- 2H-YCuO2 in P63/mmc, +2.4% biaxial strain in the (10-10) plane: evGW0@r²SCAN computed minimum direct band gap 3.987 eV
- Co3Ga6Ni2Rh in No. 139, +3% biaxial strain in the (110) plane, other dimensions held: r2SCAN net magnetization 0.31 Bohr magnetons per atom
- Ni4Au3In3 in P2/m: PBEsol bulk modulus K 134 GPa
- C9H14Br6N2O4 in P21, on the lattice of C9H14Cl6N2O4: LDA electron effective mass m* 1.62 m₀
- anticotunnite Mg2Si, -1.6% uniaxial strain along [001]: HSE06 near-Fermi-level density of states (DOS, window half-width ≈ 0.4 eV) 0.124 states/eV per atom
- chalcostibite CuS2Sb in No. 62, at 1.5 GPa: r2SCAN electron effective mass m* 0.75 m₀
- AuSr2Zn3 in No. 44: PBEsol mean atomic volume 24.1 Å3/atom
- Ga5RhU in No. 123, +0.8% uniaxial strain along [100]: MS1 near-Fermi-level density of states (DOS, window half-width ≈ 0.2 eV) 0.582 states/eV per atom
- MoRh4 in I4/mmm: PBEsol (remark: doubtful) near-Fermi-level density of states (DOS, window half-width ≈ 0.2 eV) 1.110 states/eV per atom
- Ga5Mn2 in No. 127, +1.2% biaxial strain in the (110) plane: r2SCAN net magnetization 0.76 Bohr magnetons per atom [lab value: unstrained Ga5Mn2 (P4/mbm): saturation moment per atom = 0.3871 μB (magnetisation measurement)]
- BaBi2O4 in No. 227: r2SCAN volumetric mass density 7.491 g/cm^3, mean distance to the closest neighbouring atom 2.437 angstrom, lattice parameter a 10.32 angstrom, average nearest-neighbor distance at the 6-coordinate Bi site 2.421 angstrom
- BaCs2Pb2Te4 in No. 12, +3.6% shear strain between [001] and [010]: HSE12 computed E_gap 1.55 eV
- CrTi2 in No. 139, -1.5% biaxial strain in the (001) plane: PBEsol near-Fermi-level density of states (DOS, window half-width ≈ 0.2 eV) 1.735 states/eV per atom, average v_F 2.474 10⁵ m/s, strain energy per atom 5.155 meV per atom, average of the two in-plane principal stresses (tension taken as positive) -3.808 GPa
- TaGa2O4 in Imma: r2SCAN E_form -1.83 eV atom⁻¹
- AuInSb4Sn4 in No. 3, at 6 GPa: MGGAC near-Fermi-level density of states (DOS, window half-width ≈ 0.2 eV) 0.435 states/eV per atom
- 1T-NbSe2 in No. 164: r²SCAN+rVV10+SOC near-Fermi-level density of states (DOS, window half-width ≈ 0.2 eV) 0.593 states/eV per atom, average v_F 4.593 10⁵ m/s